First-principles data

compound; space group; system; theory; remark; result; measured
orthorhombic potassium aurate (KAuO2); Cmcm, No. 63; -; DFT-HSE06; relaxed again to an a axis 10% longer than its try's; "Heyd–Scuseria–Ernzerhof (HSE06) bulk modulus B 35 GPa; elastic shear modulus μ at the HSE06 level 17 GPa; elastic modulus E at the HSE06 level 43 GPa"; -
hexagonal Zr2FeNiSi2; P-62m, No. 189; no spin; DFT-r2SCAN; -; E_form -0.71 eV per atom; -
Li4Co3O7; P1; -; r2SCAN+U; -; E_form -1.62 eV per atom; -
monoclinic iodine pentoxide (I2O5); Pc, No. 7; -; r2SCAN, static, by perturbation theory; -; "static Kurtz–Perry coefficient d_KP 11.91 pm/V; max. static d_eff (all polarizations parallel) 17.21 pm/V"; -
Ca2PtAu; Fm-3m; compare: structure; RPBE; -; "RPBE equilibrium volume 23.81 Å³ per atom; RPBE formation energy -0.825 eV per atom"; -
orthorhombic MgMnSnSe4; Imma, No. 74; -; DFT-r2SCAN; -; theoretical bandgap 0.37 eV; -
rhombohedral sodium gallate (NaGaO2); R-3m, No. 166; -; DFT-r2SCAN; -; compression modulus 137 GPa; -
orthorhombic Ag2Mo3O10; Fmm2, No. 42; -; DFT-r2SCAN; -; "crystallographic density D_x 5.87 g cm⁻³; energy relative to competing phases 89 meV per atom; cohesive energy 5.04 eV per atom"; -
SrZnO2; Pnma; -; DFT-PBE; -; atomic volume 14.2 Å³ per atom; volume 13.90 Å³/atom (diffraction)
monoclinic Np2Pt3Si4; P2_1/c, No. 14; -; DFT-r2SCAN; -; E_form -0.77 eV per atom; -
orthorhombic Ba3Fe2O7; Ccce, No. 68; -; r2SCAN+U; -; E_form -2.33 eV per atom; -
tetragonal K2SnTe5; I4/mcm, No. 140; -; r2SCAN+rVV10; -; E_form -0.65 eV per atom; -